Simulation summary

When Co$_{2}$Se$_{3}$ (cobalt sesquiselenide) [R$\bar{3}$] is calculated with HSE06 (remark: doubtful: it includes the strain energy of another functional's geometry), the ΔE$_{f}$ is -0.40 eV per atom.
When PtTa2Te6 [P-1] is calculated with r2SCAN+D3(BJ), the ΔE$_{f}$ is -0.39 eV per atom.
We ran PET-OMat-S (machine-learned potential) on Fe2AgSe2 [I4/mmm] and found that its ΔE$_{f}$ is 0.01 eV per atom.
We ran r2SCAN on ZrNbInC [P-3m1] and found that its ΔE$_{f}$ is -0.70 eV per atom.
When Ag$_{8}$In [I4/mmm] is calculated with r2SCAN, the ΔE$_{f}$ is -0.02 eV per atom.
When ordered MgS$_{0.125}$Se$_{0.875}$ [P3m1] is calculated with HSE06, the ΔE$_{f}$ is -1.43 eV per atom.
When ZnNiN [P4/mmm] is calculated with vdW-DF2, the ΔE$_{f}$ is 0.06 eV per atom.
When Ni$_{2}$AuCuIn$_{8}$ [P422] is calculated with rVV10 (remark: doubtful: it includes the strain energy of another functional's geometry), the ΔE$_{f}$ is -0.05 eV per atom.
We ran r2SCAN on TaW$_{4}$MoAs$_{6}$ [P3m1] and found that its ΔE$_{f}$ is 0.41 eV per atom.
We ran PBEsol on InAl$_{4}$N$_{2}$P$_{3}$ [I$\bar{4}$m2] and found that its ΔE$_{f}$ is -0.57 eV per atom.
We ran r2SCAN on FeCo$_{4}$In$_{5}$ [P4/mmm] and found that its ΔE$_{f}$ is 0.19 eV per atom.
When MgMn$_{5}$Se$_{6}$ [P$\bar{6}$2m] is calculated with r2SCAN (remark: doubtful: two programs disagree under PBEsol), the ΔE$_{f}$ is -0.94 eV per atom.
We ran RPA@r2SCAN on Ni$_{2}$CuSn [P4/mmm] and found that its ΔE$_{f}$ is -0.16 eV per atom.
We ran PET-OMat-S (machine-learned potential) on Ni$_{3}$Ga [I4/mmm] and found that its ΔE$_{f}$ is -0.27 eV per atom.
We ran TM on NiAg5In4 [C2/m] and found that its ΔE$_{f}$ is 0.06 eV per atom.
When TaFeN$_{4}$ [P2$_{1}$2$_{1}$2] is calculated with HSE06, the ΔE$_{f}$ is 0.16 eV per atom.
We ran LDA on ordered MgSe$_{0.125}$Te$_{0.875}$ [Pmm2] (remark: doubtful: it includes the strain energy of another functional's geometry) and found that its ΔE$_{f}$ is -0.87 eV per atom.
When LaNiAs [P63/mmc] is calculated with rMS-RPBEl, the ΔE$_{f}$ is -1.10 eV per atom.
We ran PBEsol on FeCo$_{2}$Pd [P3m1] and found that its ΔE$_{f}$ is 0.10 eV per atom.
In the lab, TaS2 (P63/mmc) shows a formation enthalpy of -354 kJ/mol (powder, Kubaschewski's thermochemical tables). We ran RPA@r2SCAN on TaS$_{2}$ (tantalum(IV) sulfide) [Fmm2] (relaxed from Cmm2) and found that its ΔE$_{f}$ is -1.24 eV per atom.
We ran MS-PBEl on C10H12N2 [P-1] (remark: doubtful: it includes the strain energy of another functional's geometry) and found that its ΔE$_{f}$ is -0.09 eV per atom.
We ran LAK on CaAuIn3 [I4mm] (remark: doubtful: it includes the strain energy of another functional's geometry) and found that its ΔE$_{f}$ is -0.41 eV per atom.
When RhCo5 [C2/m] is calculated with PBEsol, the ΔE$_{f}$ is 0.06 eV per atom.
When MnVCl$_{4}$I$_{2}$ [C2/m] is calculated with rVV10, the ΔE$_{f}$ is -1.09 eV per atom.
In the lab, SrH2 (Pnma) shows a formation enthalpy of -177 kJ/mol. We ran RPA@r2SCAN on Ni2In-type strontium hydride and found that its ΔE$_{f}$ is -0.60 eV per atom.
We ran BEEF-vdW on Pd6PtGe4 [P3m1] (remark: doubtful: it includes the strain energy of another functional's geometry) and found that its ΔE$_{f}$ is -0.32 eV per atom.
When In$_{8}$AlGaP$_{6}$Bi$_{4}$ [C2] is calculated with PBEsol, the ΔE$_{f}$ is -0.05 eV per atom.
When Ba3SSe2 [Immm] is calculated with rev-vdW-DF2 (remark: doubtful: it includes the strain energy of another functional's geometry), the ΔE$_{f}$ is -2.18 eV per atom.
When ordered SnTe$_{0.125}$Se$_{0.875}$ [Cm] is calculated with r2SCAN+rVV10, the ΔE$_{f}$ is -0.44 eV per atom.
When ScMo2AlIn3 [Cmmm] (Cmmm order with 50% unlike pairs) is calculated with r2SCAN+D3(BJ) (remark: doubtful: it includes the strain energy of another functional's geometry), the ΔE$_{f}$ is -0.09 eV per atom.
When SrCaSn$_{2}$O$_{6}$ [P4/mmm] is calculated with HSE06, the ΔE$_{f}$ is -2.23 eV per atom.
When Zr$_{3}$Si$_{3}$N$_{8}$ [R3] is calculated with r2SCAN, the ΔE$_{f}$ is -1.27 eV per atom.